Simulation summary

Calculations on the (0001) surface of Sr₃AlN₃ (No. 176) (13.3 Å thin film) with HSE06@PBE yield a calculated E_gap of 1.55 eV.
In experiments on bulk AgInSe2 (I-42d), the band gap is 1.18 eV. Calculations on the (110) surface of chalcopyrite AgInSe2 (I-42d) (10.9 Å film) with DFT-LDA yield a calculated E_gap of 0.96 eV.
As measured, InSe (layered, R3m) has an optical gap of 1.73 eV (few layers, 3 layers, 8 K, photoluminescence). Calculations on a free-standing 2D crystal of indium monoselenide (No. 160) (thickness of 3 layers) with r2SCAN meta-GGA yield a calculated E_gap of 1.23 eV.
With GLLB-SC, we obtain for a sheet of Hf2ZrS2Se4 (Cm) (2 layers) a calculated E_gap of 1.20 eV.